- tin zirconium niobium sulfide (SnZrNb<sub>2</sub>S<sub>8</sub>) (P2/m), Sn<sub>Nb</sub><sup>0</sup> (site 2 of 2), 24-atom host supercell, chemical potentials taken from the elemental phases: rVV10 formation energy 2.08 eV
- (001)-oriented ordered PtGe<sub>0.5</sub>Sn<sub>0.5</sub> surface (Pmmn), 13.7 Å thick layer: SevenNet-l3i5 (machine-learned potential) surface energy 0.57 J/m²
- Fe2Co2Pd, (101) film, about 11 Å thick (on the ordered crystal's own axes), with Ir for the outermost Co: DFT-LDA magnetic moment 1.69 μB per atom
- Hf2ZnC (P63/mmc), (10-10) surface, 11.2 Å film: HSE06 hybrid DFT density of states within about 0.2 eV of the Fermi level 0.458 states/eV per atom
- Ta-Co-Al compound Ta<sub>2</sub>CoAl<sub>3</sub> (P6<sub>3</sub>/mmc), Vac<sub>Al</sub><sup>0</sup>, calculated in a cell of 36 atoms: DFT (PBEsol) density of states within about 0.4 eV of the Fermi level 0.769 states/eV per atom
- Hf-Zr-Ti-Zn compound Hf<sub>2</sub>Zr<sub>3</sub>Ti<sub>5</sub>Zn<sub>10</sub> (I4mm): PET-OMat-S (machine-learned potential) energy of mixing from HfZr4Zn5 and HfTi4Zn5 in the P4/mmm structure 8.670 meV/atom
- Sc-Rh-Zn compound Sc<sub>2</sub>RhZn (Fm-3m), (110) face, 9.2 Å thick layer: r2SCAN+rVV10 density of states within about 0.2 eV of the Fermi level 0.826 states/eV per atom
- titanium nickel silicide (TiNi<sub>5</sub>Si) (P4/mmm), Fe<sub>Ni</sub> (12-fold site), site fraction 1/20: DFT-LDA density of states within about 0.4 eV of the Fermi level 0.447 states/eV per atom
- Sr-Ni-Al compound SrNiAl<sub>2</sub> (R-3m): DFT (PBEsol) formation energy -0.34 eV per atom
- Ta-Co-Al compound TaCoAl<sub>2</sub> (P4/mmm), Vac<sub>Al</sub><sup>0</sup>, calculated in a cell of 32 atoms: r2SCAN meta-GGA density of states within about 0.4 eV of the Fermi level 0.410 states/eV per atom
- InAl5P2Sb4 (P1), neutral O interstitial, 36-atom cell, from the pure elements: MACE-MPA-0 (machine-learned potential) formation energy -2.81 eV
- Sc-V-Ru compound Sc<sub>3</sub>VRu<sub>4</sub> (P4/mmm), Zr<sub>Sc</sub> (14-fold site), site fraction 1/12: r2SCAN+SOC substitution energy -0.30 eV
- iron silicide (Fe<sub>5</sub>Si) (P-3m1), (10-10) face, 10.2 Å thick layer: r2SCAN meta-GGA calculated band gap 0.00 eV
- In3AlAs2Sb2 (R3m): DFT (PBEsol) shear modulus (Hill average) 23.08 GPa, Young's modulus (Hill average) 60.03 GPa, elastic constant C11 82.84 GPa, elastic constant C12 36.11 GPa, elastic constant C13 29.72 GPa
- Rh-Cu compound Rh<sub>3</sub>Cu (P-6m2): DFT (PBEsol) (remark: without LO-TO splitting) highest zone-center phonon 259 cm⁻¹
- Hf<sub>4</sub>TiSSe<sub>9</sub>, Ti<sub>Hf</sub><sup>0</sup> (site 2 of 4) in a sheet, calculated in a cell of 30 atoms: HSE06 hybrid DFT electron affinity 5.02 eV
- Ti-Bi compound Ti<sub>2</sub>Bi (I4/mmm), Pb<sub>Bi</sub>, site fraction 1/10: r2SCAN+SOC (remark: doubtful: it includes the strain energy of another functional's geometry) substitution energy 0.22 eV
- Zr-Ir-Rh-Ga compound Zr<sub>3</sub>Ir<sub>2</sub>RhGa<sub>3</sub> (P-62m), (10-10) face, 18.6 Å thick layer: rev-vdW-DF2 work function 4.34 eV
- TiZnIn2 (P4/mmm), Au substituting for Zn, 1 in 8: HSE06 hybrid DFT density of states within about 0.4 eV of the Fermi level 0.282 states/eV per atom
- TiAu2Al (P4/mmm), (110) surface, 6.5 Å film: MS0 magnetic moment 0.33 μB per atom
- V-Ir-Ga compound V<sub>6</sub>IrGa (Pm-3), Va<sub>Ga</sub><sup>0</sup>, 32-atom host supercell, chemical potentials taken from the elemental phases: DFT (PBEsol) formation energy 3.98 eV
- α-PbO2-type GeO2 (Pbcn), Pd substituting for Ge, 1 in 8: HSE06 hybrid DFT calculated widest gap near the Fermi level 3.493 eV, calculated gap between filled and empty levels 3.493 eV; vs measured: undoped GeO2 (rutile, P42/mnm): band gap = 4.68 eV (10 K, optical absorption)
- LaPtAs (P63/mmc), neutral Pt vacancy, 24-atom cell: r2SCAN meta-GGA mean outward shift of the defect site's first shell of neighbours -0.075 Å, largest shift of a host atom 0.075 Å
- YRh2GaSi (P4/nmm), Zr substituting for Y, 1 in 8: HISS density of states within about 0.4 eV of the Fermi level 0.312 states/eV per atom